First-principles data

Crystal & Symmetry & Theory & Volume [Å3/atom] & lab value \\
\hline
ordered Zn3Sn0.5Ge0.5 & Pmm2 & PET-OMAD-S (machine-learned potential) & 17 & - \\
magnesium metatitanate (MgTiO3) & C2/m & LDA & 11 & MgTiO3 (R-3): volume 10.25 Å³/atom (diffraction) \\